compound & space group & case & experimental value & method & remark & result \\
\hline
HfTe2 & P63/mmc, No. 194 & - & - & rev-vdW-DF2 & - & volume per atom 30 Å³/atom \\
Y2ScAlO6 & P-6m2, No. 187 & under an applied pressure of 3 GPa & - & PBEsol0 & - & calculated band-gap energy 5.6 eV \\
CrMnCl6 & R3, No. 146 & - & - & DFT-PBE & doubtful: it includes the strain energy of another functional's geometry & E_form -1.2 eV atom⁻¹ \\
LaInN2 & P4/mmm & at 3 GPa & - & DFT-PBEsol & - & volume per atom 15 Å³/atom \\
InGe & F-43m, No. 216 & under an applied pressure of 4 GPa & - & vdW-DF-C09 & - & volume per atom 27 Å³/atom \\
AsTe & Fm-3m, No. 225 & (111) biaxial strain, ε = +0.5% & - & DFT-PBEsol & - & total energy per atom referenced to zero strain 0.080 meV/atom; average in-plane normal stress (+ tensile, − compressive) 0.223 GPa \\
YTaO4 & P21/c & - & YTaO4 (P2/c): volume = 12.22 Å³/atom (diffraction) & DFT-PBEsol & - & volume per atom 13 Å³/atom \\
MoReTe4 & - & isolated sheet & - & PW91 & - & electron work function 4.4 eV \\
PdAs2 & Pa-3, No. 205 & - & volume = 17.81 Å³/atom (diffraction) & DFT-r2SCAN & - & volume per atom 18 Å³/atom \\
VOCl & - & sheet & - & optB86b-vdW & - & density of states within about 0.2 eV of the Fermi energy 0.779 states/eV per atom; spin polarisation of the electronic states near the Fermi level 99.94 %; maximum spin magnetic moment on a single atom 1.839 Bohr magnetons \\
B20 RuGe & P213, No. 198 & - & band gap = 0.15 eV (B20 cubic, ceramic, electrical resistivity) & DFT-PBEsol & doubtful: the gap is so narrow that the bands may be crossed or inverted & calculated E_g^dir 0.248 eV \\
GeSi4 & R-3m & - & - & DFT-PBEsol & - & volume per atom 21 Å³/atom \\
Sn2Cd2Se3Te & P4/mmm, No. 123 & - & - & DFT (LDA) & - & E_form -0.4 eV atom⁻¹ \\
Na2MgCd & P63/mmc & - & - & vdW-DF-cx & - & volume per atom 27 Å³/atom \\
MgZnF4 & Cmmm, No. 65 & - & - & RPBE & - & volume per atom 13 Å³/atom \\
Cr2FeCoO6 & R3, No. 146 & (11-20) biaxial strain, ε = -0.5% & - & SevenNet-0 (machine-learned potential) & - & volume per atom 10 Å³/atom \\
HfZrNbN3 & I4mm, No. 107 & (001) biaxial strain, ε = -0.8% & - & DFT-PBE & - & volume per atom 11 Å³/atom \\
MgZn3O4 & Amm2 & - & - & MACE-MPA-0 (machine-learned potential) & - & volume per atom 13 Å³/atom \\
hexagonal Pd2Si & - & +2.4% uniaxial deformation along [1-100], cell otherwise fixed & - & DFT-r2SCAN & - & average nearest-neighbor distance ⟨d_NN⟩ 2.478 angstrom; min. Pd–1NN distance 2.421 angstrom; largest Pd–ligand distance in the first coordination shell 2.877 angstrom \\
HgZnBr4 & - & isolated sheet & - & DFT (LDA) & - & calculated band-gap energy 2.1 eV \\
Al4SeS3 & P3m1, No. 156 & using the Ga4SeS3 cell parameters & - & optB88-vdW & - & calculated E_g^dir 2.392 eV \\
alpha-CsPbI3 & Pm-3m & - & - & GW (G0W0 from PBE) & - & calculated band-gap energy 2.1 eV \\
Au6SnGe & Pmm2 & -1.6% biaxial strain in the (001) plane & - & DFT-PBEsol & - & largest Sn–ligand distance in the first coordination shell 2.969 angstrom; strain perpendicular to the (001) plane 2.401 % \\
Zn6SeTe5 & P3m1, No. 156 & ε_[1-100] = +1%, uniaxial & - & Stillinger-Weber (force field) & - & total energy per atom referenced to zero strain 0.521 meV/atom; uniaxial stress (+ tensile, − compressive) 0.602 GPa \\